First-principles data

Within r²SCAN, VP6O12 (R-3) is found to have a net magnetization of 0.05 μB per atom.
rhombohedral K₂Sn₂O₃ was studied in HSE06, where its theoretical E_g equals 1.64 eV.
Mn10Ge3Si3 (P-62m) was studied in r²SCAN, where its shear modulus equals 76 GPa and its tensile modulus equals 191 GPa.
Within r2SCAN+U, Ca₂MnSbO₆ (P2₁/m) is found to have a formation energy of -2.53 eV/atom.
Within DD-RSH-CAM, Mg₂Ti₃O₈ (P31c) is found to have a theoretical difference between the lowest direct and fundamental band gaps (E_dir − E_g) in DD-RSH-CAM of 0.14 eV.
Within HSE06, Ag₂HgSiTeSe₃ (Cm) is found to have a theoretical E_g of 0.81 eV.
Within r2SCAN, with independent particles, LaMg₄Tl₂ (P4₂/mnm) is found to have an extinction coefficient k of the film at 193 nm of 1.78 and a film RI at 193 nm of 0.41.
Within r²SCAN, Y5AlS4 (I4/m) is found to have a ρ_calc of 4.44 g/cc, a decomposition energy (negative if stable) of 31 meV atom⁻¹, a cohesive energy E_c of 5.48 eV/atom and an electronic DOS g(E_F) of 0.29 per eV per atom.
Within r²SCAN, the (121) surface of Li4Ba3As4 (Immm) is found to have a surface formation energy of 0.61 J m⁻².
SrHfTeO₆ (P312) was studied in HSE06, where its theoretical minimum direct band gap equals 4.75 eV and its theoretical band gap in the presence of spin-orbit coupling equals 4.61 eV.
Heusler ScCu2In (Fm-3m) was studied in r²SCAN, where its cell volume per atom equals 16.1 A^3/atom. Experimentally, it has a volume of 16.09 Å³/atom (diffraction).
Within phonons alone in r2SCAN, at 300 K, Y₄BS₃ (Cmmm) is found to have a r2SCAN electron mean free path at 300 K, including any spin-orbit correction of 11.1 nm and a r2SCAN electron-phonon resistivity at 300 K, SOC-corrected where applicable of 23.52 micro-ohm cm.
Within r²SCAN, CaCdSn (P-62m) is found to have a T_vis (daylight, 10 nm thick film) of 15 %, a quasi-static Q_LSPR (−ε_1/ε_2) at 300 nm of 0.9162, an optical reflectance for 300 nm light of 62 % and a reflectance difference between polarizations at 300 nm of 9 points.
indium(II) sulfide (InS) (I4/mmm) was studied in HSE06, where its theoretical minimum direct band gap equals 1.67 eV. In the lab, InS (β, orthorhombic) shows a smallest direct gap of 2.58 eV.
chalcopyrite cadmium germanium diarsenide (I-42d) was studied in r2SCAN+rVV10, where its K_0 equals 64 GPa. Experimentally, it has a bulk modulus of 69.9 GPa (from the measured elastic constants of Hailing et al. 1982).
Cu2CdSiTe4 (I-42m) (gap: HSE06, wavelength: 589, thickness: 500) was studied in an independent-particle absorption spectrum (r2SCAN, shifted to HSE06's gap), where its theoretical blueshift of the optical absorption onset from the electronic band gap equals 0.04 eV, its index of refraction at 589 nm equals 3.78 and its refractive-index anisotropy at 589 nm equals 0.274.